Compound & Symmetry & Functional & Remark & Result & observed \\
\hline
Ba2YCu4O8 & Cmmm & r²SCAN+D3 & - & spin moment of Cu 0.47 μB & - \\
tolbachite (copper(II) chloride) & C2/m, No. 12 & r²SCAN0 & - & spin moment of Cu 0.70 μB & ordered moment 0.5 μB (for Cu, at 2 K, by neutron diffraction, on a powder) \\
monoclinic copper(II) fluoride & - & BEEF-vdW & - & spin moment of Cu 0.64 μB & ordered moment 0.75 μB (for Cu, at 1.9 K, by neutron diffraction, on a powder) \\
Cu4O3 & I41/amd, No. 141 & optB88-vdW & - & spin moment of Cu 0.41 μB & ordered moment 0.46 μB (single crystal, for Cu, single-crystal neutron diffraction) \\
Ba2YCu3O7 & Pmmm & DFT (LDA) & - & spin moment of Cu 0.00 μB & - \\
rubidium tetrachlorocuprate & Cmce, No. 64 & rev-vdW-DF2 & - & spin moment of Cu 0.43 μB & - \\
CuCdSe2O6 & P21/c, No. 14 & BLYP & it relaxed far from the starting structure & spin moment of Cu 0.58 μB & - \\
triclinic copper tungstate & - & r²SCAN+D3 & - & spin moment of Cu 0.68 μB & ordered moment 0.67 μB (for Cu) \\
CuSO4 & Pnma & r²SCANh & - & spin moment of Cu 0.77 μB & ordered moment 0.83 μB (for Cu, 4.2 K) \\
Cu2O(SO4) & C2/m & revPBE & - & spin moment of Cu 0.53 μB & ordered moment 0.86 μB (monoclinic dolerophanite, for Cu, 1.5 K, neutron powder diffraction) \\
BaNd2CuO5 & P4/mbm & BLYP & 4f moments left out & spin moment of Cu 0.54 μB & - \\
cesium tetrachlorocuprate & Pnma, No. 62 & vdW-DF3-opt2 & - & spin moment of Cu 0.49 μB & - \\
Ba2CuTeO6 & C2/m & PBE+D3 & - & spin moment of Cu 0.54 μB & - \\
CuHgSe2O6 & P21/c, No. 14 & rVV10 & - & spin moment of Cu 0.59 μB & - \\
spinel V2CuS4 & - & LAK & - & spin moment of Cu 0.16 μB; spin moment of V 1.53 μB & - \\
haydeeite (Cu3MgO6H6Cl2) & - & r²SCAN0 & - & spin moment of Cu 0.80 μB & - \\
CuSO4·5H2O & P-1, No. 2 & r²SCAN+D4 & - & spin moment of Cu 0.77 μB & - \\
T′-neodymium cuprate & - & DFT-PBE & 4f moments left out & spin moment of Cu 0.06 μB & ordered moment 0.46 μB (for Cu, neutron scattering) \\
green phase Er211 & - & r²SCANh & 4f moments left out & spin moment of Cu 0.68 μB & - \\